Computed values

Pa2O4F [R-3m, No. 166] by r²SCAN → density 9.17 g/cm³, energy above competing phases -6 meV/atom, cohesive energy 7.43 eV/atom, states at Fermi level 0.33 per eV per atom
Hg2CdZnSe4 [I-4, No. 82] by r2SCAN+rVV10 → net moment 0.00 μB per atom
Cs3LaH6 [Fm-3m, No. 225] by PBEsol ΔSCF, scaled to measurement → estimated energy of Ce³⁺'s lowest 4f-5d absorption 2.30 eV
KAgMgTe2 [I-4m2] by r2SCAN+rVV10 → energy of formation -0.88 eV per atom
MgNiIr [Cmcm, No. 63] by GGA-PBEsol → net moment 0.00 μB per atom
Li2PrNdTe4 [P2/m] by r²SCAN → energy of formation -1.51 eV per atom
KTaO3 [Pm-3m] by r2SCAN+rVV10 → shear modulus 137 GPa, Young's modulus 339 GPa [measured: shear modulus 124 GPa, Young's modulus 316 GPa]
ZrSb2 [I4/mcm, No. 140], (110) surface, slab: large by r²SCAN → adsorption energy of F by r2SCAN -1.43 eV